Computed values

formula, symmetry, experimental value, method, remark, volume [Å³/atom]
Cs2AgF4, Cmce, Cs2AgF4 (I4/mmm): volume 21.27 Å³/atom (diffraction), PBE0, -, 22
Pd3P2S8, P-3m1, volume 22.54 Å³/atom (diffraction), optB86b-vdW, -, 23
RuSe2, Pa-3, volume 17.41 Å³/atom (diffraction), revPBE+D3, -, 17
cervantite (diantimony tetroxide), -, volume 12.81 Å³/atom (diffraction), RPBE, -, 14
CeIr2, Fd-3m, -, "PET-OMATPES (a learned potential that was trained on r2SCAN), at its own relaxed structure and not DFT's", -, 18
δ3-molybdenum mononitride, -, volume 10.01 Å³/atom (diffraction), BLYP, -, 11
magnesium tetraboride, Pnma, volume 9.04 Å³/atom (diffraction), optB86b-vdW, -, 9
Hf2Au, I4/mmm, volume 20.19 Å³/atom (diffraction), r2SCAN-L, -, 21
α-KLuW, -, "volume 12.85 Å³/atom (293 K, diffraction)", B3LYP, -, 13
Cs3Nb2AsSe11, Cc, volume 31.08 Å³/atom (diffraction), LAK, -, 34
Ce15B8N25, R-3c, volume 13.38 Å³/atom (diffraction), PBE, -, 13
γ'-Bi2MoO6, -, Bi2MoO6 (Pca21): volume 13.62 Å³/atom (diffraction), revPBE+D3, D3 may have made this false, 15
LBO (LiB3O5), Pna21, "volume 8.90 Å³/atom (293 K, diffraction)", BEEF-vdW, -, 9
rock-salt lithium chloride, Fm-3m, volume 17.00 Å³/atom (diffraction), B3LYP, -, 17
diaspore (aluminium oxyhydroxide), Pnma, volume 7.38 Å³/atom (diffraction), "PBEsol, at 300 K with vibrations, on the crystal relaxed again in that", -, 7
arcanite (potassium sulphate), -, volume 15.50 Å³/atom (diffraction), SCAN, -, 15
Pd(IO3)2, Pbca, "volume 14.76 Å³/atom (293 K, diffraction)", AM05, -, 16
SmPd2Al3, P6/mmm, volume 17.76 Å³/atom (diffraction), OFR2, -, 18
orthorhombic samarium orthoaluminate, -, volume 10.46 Å³/atom (diffraction), rev-vdW-DF2, -, 11
ThSi, Pnma, volume 24.08 Å³/atom (diffraction), PBE0, -, 24
B1 lithium bromide, -, volume 20.81 Å³/atom (diffraction), optB88-vdW, -, 20
MnP-type nickel monosilicide, -, volume 12.10 Å³/atom (diffraction), AM05, -, 12
beta-silver(I) iodide, -, volume 34.03 Å³/atom (diffraction), vdW-DF-cx, -, 34
Nb5Ga3, I4/mcm, volume 16.78 Å³/atom (diffraction), OFR2, -, 17